First-principles data

Task: estimate the DFT-PBE result for Ba2CaMoO6 (I4/m, tetragonal).
Answer: static relative permittivity 34.0

Q: What does DFT-PBEsol give for cubic antiperovskite Na3OCl (biaxial ε_∥ = -1%, (111) plane)?
A: The static relative permittivity is 14.9.

Task: estimate the DFT-PBEsol result for ZnTe (F-43m) (remark: doubtful).
Answer: static relative permittivity 11.4
When ZnTe (F-43m) is measured, the static permittivity is 10.4 (zincblende).

Task: estimate the DFT-PBEsol result for ordered Sn0.5Si0.5O2 (I41/amd, tetragonal).
Answer: static relative permittivity 12.0

Task: estimate the DFT-r2SCAN result for CdHgZn2S4 (P3m1) (remark: doubtful).
Answer: static relative permittivity 10.9

Q: What does DFT-PBEsol give for GeZrO4 (Pc, monoclinic)?
A: The static relative permittivity is 17.2.

Task: estimate the DFT (LDA) result for Ba2TiSnO6 (I4/mmm, tetragonal) (at the lattice parameters of Sr2TiSnO6).
Answer: static relative permittivity 21.1

Q: What does DFT-r2SCAN give for Sr2HfSiO6 (Fm-3m)?
A: The static relative permittivity is 21.1.

Q: What does DFT-PBEsol give for 4H-ZnS (biaxial ε_∥ = -0.8%, (0001) plane)?
A: The static relative permittivity is 8.8.
When unstrained ZnS (F-43m) is measured, the static permittivity is 8.9 (300 K, oscillator fit to infrared reflectivity).

Task: estimate the DFT-PBEsol result for In5GaP6 (P31m, trigonal) (remark: doubtful).
Answer: static relative permittivity 13.5

Q: What does DFT-r2SCAN give for ordered Sn0.5Si0.5C (P3m1, trigonal)?
A: The static relative permittivity is 11.4.

Q: What does DFT-PBEsol give for ThZr2O6 (C2/m, monoclinic) (at the lattice parameters of ThTi2O6)?
A: The static relative permittivity is 14.8.